perovskite YCrO3; AM05 (remark: not the ground state); highest spin magnetic moment among all atomic sites: 2.668 Bohr magnetons [lab value: ordered moment = 3 μB (orthorhombic perovskite, for Cr, neutron diffraction)]
TiNiGe (F-43m), on the lattice of TiNiSn; PW91; highest spin magnetic moment among all atomic sites: 0.000 Bohr magnetons
CdMnTe2 (Cmmm), +2% biaxial strain in the (100) plane; PBE0; highest spin magnetic moment among all atomic sites: 4.471 Bohr magnetons
La2CoTiO6 (P4/mmm); RPBE (remark: doubtful); highest spin magnetic moment among all atomic sites: 0.752 Bohr magnetons [lab value: La2CoTiO6 (P21/c): ordered moment = 2.88 μB (for Co, 1.5 K, neutron powder diffraction)]
HfTiV2O8 (P2); DFT-r2SCAN; highest spin magnetic moment among all atomic sites: 0.898 Bohr magnetons
K2Co4Zn2O7 (P42/mnm); DFT-r2SCAN; highest spin magnetic moment among all atomic sites: 2.550 Bohr magnetons
hexagonal perovskite NaBa3Ru2O9; DFT-r2SCAN (remark: not the ground state); highest spin magnetic moment among all atomic sites: 1.214 Bohr magnetons
Ta3Mn2B (P4132); DFT-PBE; highest spin magnetic moment among all atomic sites: 2.680 Bohr magnetons
Co2TiWO8 (Amm2); DFT-HSE06 (remark: not the ground state); highest spin magnetic moment among all atomic sites: 2.956 Bohr magnetons
Ca2CoVO6 (Cm); DFT-r2SCAN; highest spin magnetic moment among all atomic sites: 0.000 Bohr magnetons
Ba2MnMoO6 (Fm-3m), +4.5% biaxial strain in the (001) plane, other dimensions held; RPBE; highest spin magnetic moment among all atomic sites: 4.316 Bohr magnetons [lab value: unstrained Ba2MnMoO6 (Fm-3m): ordered moment = 3.87 μB (for Mn, 1.5 K, neutron powder diffraction)]
Mn3Ni2VO8 (C2/m); PBE+U; highest spin magnetic moment among all atomic sites: 4.580 Bohr magnetons
Fe4AuC2P (I4/mcm); DFT-PBE; highest spin magnetic moment among all atomic sites: 2.170 Bohr magnetons
Hf2ZrVO8 (Cmmm), -1.2% biaxial strain in the (001) plane; DFT-HSE06; highest spin magnetic moment among all atomic sites: 0.989 Bohr magnetons
Rb2Mn6O13 (C2/m); DFT-r2SCAN; highest spin magnetic moment among all atomic sites: 3.030 Bohr magnetons
LiFePO4 (Pnma); WC; highest spin magnetic moment among all atomic sites: 3.572 Bohr magnetons [lab value: ordered moment = 3.8 μB (olivine, for Fe, neutron diffraction)]
CaCo3Sn4O12 (Im-3); DFT-r2SCAN; highest spin magnetic moment among all atomic sites: 2.650 Bohr magnetons
NiP2SnSe6 (C2); DFT-HSE06; highest spin magnetic moment among all atomic sites: 1.455 Bohr magnetons
Gd2CuO4 (I4/mmm), +1.5% biaxial strain in the (001) plane; DFT-PBE; highest spin magnetic moment among all atomic sites: 6.770 Bohr magnetons; strain energy per atom: 6.515 meV atom⁻¹; mean in-plane normal stress in the tension-positive convention: 5.527 GPa
RbNiMo2O8 (P-3m1); DFT-r2SCAN; highest spin magnetic moment among all atomic sites: 1.240 Bohr magnetons
Mn2NiO3 (P-3m1); HSEsol; highest spin magnetic moment among all atomic sites: 4.196 Bohr magnetons
V2FeO3F3 (P21); PBE+U; highest spin magnetic moment among all atomic sites: 3.740 Bohr magnetons
MgCoV2O7 (C2); PBE+U; highest spin magnetic moment among all atomic sites: 2.670 Bohr magnetons
Rb2Mn3PdO6 (R3m); DFT-r2SCAN; highest spin magnetic moment among all atomic sites: 3.500 Bohr magnetons